DFT results

With r²SCAN, we obtain for NiCu<sub>11</sub>Al<sub>8</sub> (space group R-3m) a magnetic moment per atom of 0.00 μ_B/atom.
With LDA, we obtain for GaAl<sub>4</sub>B<sub>6</sub> (space group R-3m) a mass density of 3.77 g/cm^3, an energy above the convex hull of competing phases of 25 meV atom⁻¹ and a DOS at E<sub>F</sub> of 0.19 per eV per atom.
With r2SCAN+rVV10, we obtain for SnAs<sub>2</sub>Te<sub>4</sub> (space group R-3m) a V/N of 29.1 Å³/atom.
With r²SCAN, we obtain for a Lu<sub>3</sub>SiSe<sub>2</sub>(0001) slab (space group P-3m1) a γ<sub>surf</sub> of 1.00 J/m².
With r²SCAN, we obtain for the (011) surface of La2Lu(BO3)3 (space group P21/c) a γ<sub>surf</sub> of 0.81 J/m².
Calculations on LaAu<sub>2</sub>Si<sub>2</sub> (space group I4/mmm) (element: Au) with r2SCAN, harmonic yield a lowest optical phonon frequency ω<sub>opt</sub>(Γ) in r2SCAN (< 0 if imaginary) of 56 cm-1, a r2SCAN wavenumber of the highest optical mode at Γ excluding the non-analytical term of 406 cm-1, an ω<sub>min</sub> at cell-doubling q-points (r2SCAN, negative if imaginary) of 49 cm-1, a r2SCAN most negative phonon frequency (0 if no imaginary modes) of 0 cm-1, a maximum phonon energy ħω_max (r²SCAN) of 406 cm-1 and a centre of gravity of the r²SCAN vibrational density of states of 156 cm-1.
Calculations on spinel MgCo<sub>2</sub>O<sub>4</sub> (temperature: 300) with HSE yield a HSE06 lattice thermal conductivity κ<sub>lat</sub> in the c direction at room temperature from the phonon Boltzmann equation of 72.05 W/m·K.
Calculations on Li<sub>6</sub>C<sub>3</sub>Cl<sub>2</sub> (space group Pbca) with HSE yield a magnetic moment per atom of 0.00 μ_B/atom.
With a fit to the RPA's screening (on r2SCAN's bands), we obtain for Bi<sub>4</sub>As<sub>4</sub>O<sub>11</sub>S (space group P-1) a reciprocal screening length of 1.27 Å⁻¹.
With r²SCAN, we obtain for ZnGa<sub>2</sub>GeN<sub>4</sub> (space group Pmn2<sub>1</sub>) a mass density of 6.10 g/cm^3, an energy above the convex hull of competing phases of -1 meV atom⁻¹ and an energy of cohesion of 4.27 eV per atom.
With G₀W₀@r2SCAN (with r2SCAN's spin-orbit coupling added), we obtain for GaN (space group P4<sub>2</sub>/mnm) a smallest direct bandgap in single-shot GW (G₀W₀) with spin–orbit effects of 3.48 eV and a calculated offset of the smallest direct gap above the band gap in G0W0 with SOC of 0.00 eV.
Calculations on a Ni<sub>2</sub>Mn<sub>2</sub>Cr<sub>2</sub>O<sub>9</sub>(01-12) slab (space group P-3c1) with r2SCAN+U yield a γ<sub>surf</sub> of 1.44 J/m².
With r2SCAN+rVV10, we obtain for HfNbO4 (space group Cmmm) a ΔE<sub>f</sub> of -3.25 eV per atom.
With r2SCAN+rVV10, we obtain for a LuS<sub>2</sub>(100) slab (space group P4/nmm) an ionization potential (IP) of 5.60 eV.
Calculations on TaVIr<sub>2</sub>Si<sub>2</sub> (space group P-4m2) with r²SCAN yield a ΔE<sub>f</sub> of -0.77 eV per atom.
Calculations on In<sub>7</sub>As<sub>5</sub>S<sub>3</sub> (space group R3m) (temperature: 300, grain: 50) with Boltzmann equation in r2SCAN yield an average lattice thermal conductivity at room temperature from the Boltzmann transport equation with r2SCAN of 8.84 W/m·K, a lowest directional κ<sub>L</sub> at room temperature (r2SCAN, phonon BTE) of 8.63 W/m·K, a κ<sub>L</sub> anisotropy (max/min) at room temperature from the r²SCAN phonon BTE of 1.08, a mean relative spectral width of the phonon modes at room temperature from Boltzmann transport theory at the r²SCAN level of 1.26 %, an off-diagonal share of the lattice thermal conductivity at room temperature from r2SCAN Boltzmann transport of 1.53 % and an average lattice thermal conductivity at room temperature for a grain size of 50 nm (BTE, r2SCAN) of 2.44 W/m·K.
With r²SCAN, we obtain for K<sub>2</sub>LiVO<sub>4</sub> (space group Pbca) a V/N of 17.8 Å³/atom. As measured, K2LiVO4 (C2/m) has a volume of 15.24 Å³/atom (diffraction).
Calculations on SbBO<sub>4</sub> (space group I4<sub>1</sub>/amd) (temperature: 300) with r²SCAN yield a lattice thermal conductivity κ<sub>L</sub> in the c direction at room temperature from the phonon BTE with the r2SCAN functional of 28.28 W/m·K.
Calculations on Sc<sub>2</sub>HfN<sub>3</sub> (space group P-3m1) (spin-orbit: if heavy) with the Boltzmann equation for a metal (r2SCAN, scaled by Ziman's formula, with PBEsol's spin-orbit correction) yield a r2SCAN Ziman electron-phonon resistivity at 77 K, SOC-corrected where applicable of 0.77 micro-ohm cm.
Calculations on Co<sub>2</sub>AlSi<sub>2</sub> (space group P3m1) with r²SCAN yield a V/N of 12.0 Å³/atom.
With r²SCAN, we obtain for Hf<sub>6</sub>N<sub>5</sub> (space group C2/m) a bulk modulus B of 250 GPa.
Calculations on the (1-21) surface of HfGeBr4Cl2 (space group P1) with r²SCAN yield a γ<sub>surf</sub> of 0.10 J/m².
Calculations on Ca<sub>3</sub>AsSe (space group P3m1) with r²SCAN yield a magnetic moment per atom of 0.00 μ_B/atom.
Calculations on Sr3PbO4 (space group I-43m) with r2SCAN, without spin-orbit coupling, over all directions yield a m<sub>e</sub>* of 0.68 m₀.
With r²SCAN, we obtain for a Ba<sub>4</sub>SrGe<sub>2</sub>N<sub>6</sub>(111) slab (space group Cc) (remark: may be polar) a γ<sub>surf</sub> of 0.82 J/m².
Calculations on M'-YTaO4 (space group P2/c) with HSE yield a V/N of 12.3 Å³/atom. As measured, YTaO4 (P2/c) has a volume of 12.22 Å³/atom (diffraction).
Calculations on Rb<sub>2</sub>RuAs<sub>2</sub> (space group Ibam) with r²SCAN yield a V/N of 31.9 Å³/atom.
With r²SCAN, we obtain for ThTiO<sub>4</sub> (space group I4<sub>1</sub>/a) a ΔE<sub>f</sub> of -3.74 eV per atom.
With r2SCAN+rVV10, we obtain for the (013) surface of WMoSe2S2 (space group Pmc21) (remark: may be polar) a γ<sub>surf</sub> of 1.05 J/m².
Calculations on PS<sub>2</sub> (space group P-3m1) (spin-orbit: if heavy) with anisotropic Eliashberg theory in r2SCAN yield a r2SCAN superconducting critical temperature from the anisotropic Eliashberg equations with any spin–orbit coupling (SOC) correction applied of 14.2 K.
With AMSET without the carriers' screening of phonons (r2SCAN's bands fitted to HSE06's, with spin-orbit coupling), we obtain for Rb2GaAlSn4 (space group Cc) (temperature: 600, bands: hse06, carriers: holes, doping: 19) a p-type power factor anisotropy at 600 K (AMSET, best-axis peak over worst-axis value at the same doping) of 4.5.
With r²SCAN, we obtain for VRuRh<sub>5</sub>Ir (space group Immm) a bulk modulus B of 293 GPa.